DFT results

Formula  Space group  Case  lab value  Functional  Remark  Result
moncheite (PtTe$_2$)  -  biaxially strained by -2% in the (0001) plane  unstrained PtTe2 (P-3m1): volume 24.43 Å³/atom (diffraction)  r2SCAN  doubtful  atomic volume 26.5 Å^3/atom
Ba$_2$LaTaO$_6$  P2$_1$/c  -  -  HSE06  -  calculated energy gap 5.10 eV
Mn$_5$FeCo$_4$  P4/mmm  -  -  MEAM (force field)  -  c$_{44}$ 92.94 GPa; ν (Hill average) 0.398; longitudinal wave speed c$_L$ in a polycrystal 5.216 km/s; transverse sound velocity v$_t$ of the polycrystalline aggregate 2.144 km/s; θ$_D$ from elastic constants 320.0 K
Mg4Ge3Se5Te2  R3m  -3% biaxial strain in the (0001) plane  -  mBEEF  -  electron band mass 0.27 m_0
Zr$_4$Co$_3$NiSi$_4$  I$\bar{4}$2m  biaxially strained by +1% in the (001) plane  -  r2SCAN  -  magnetization M 0.25 μB per atom
V$_5$Ga$_4$  I4/mmm  +2.25% biaxial strain in (001), no Poisson relaxation  -  PBEsol  -  calculated energy gap 0.00 eV
CH$_6$BF$_4$N$_3$  R3m  at p = 3 GPa  -  rVV10  -  electron band mass 2.20 m_0
YPd5Se  P4/mmm  -  -  revTPSS  -  enthalpy of formation -0.55 eV per atom
Sn3Te4  C2/m  at 4.5 GPa  -  SevenNet-0 (machine-learned potential)  -  atomic volume 30.1 Å^3/atom
HfCr$_3$C$_2$N$_2$  R$\bar{3}$m  -  -  LDA  not the ground state  calculated energy gap 0.00 eV
Zn$_4$HgSeTe$_4$  P1  biaxially strained by +0.8% in the (001) plane  -  Stillinger-Weber (force field)  -  atomic volume 28.4 Å^3/atom
Co$_2$Cu$_3$Ni$_3$  Pm  -  -  EAM (force field)  -  atomic volume 11.3 Å^3/atom
RbAgF$_6$  R$\bar{3}$  -  -  PBEsol+D3(BJ)  -  atomic volume 15.0 Å^3/atom
Hg$_2$Zn$_3$S$_5$  R3m  uniaxially strained by -1% along [1$\bar{1}$00]  -  HSE06  -  atomic volume 22.2 Å^3/atom
Cd$_2$OSe  I$\bar{4}$2d  -  -  revM06  -  calculated energy gap 2.26 eV
InSnO$_3$  P$\bar{3}$1m  -  -  HSE06+BSE  -  optical transition energy (median) 5.467 eV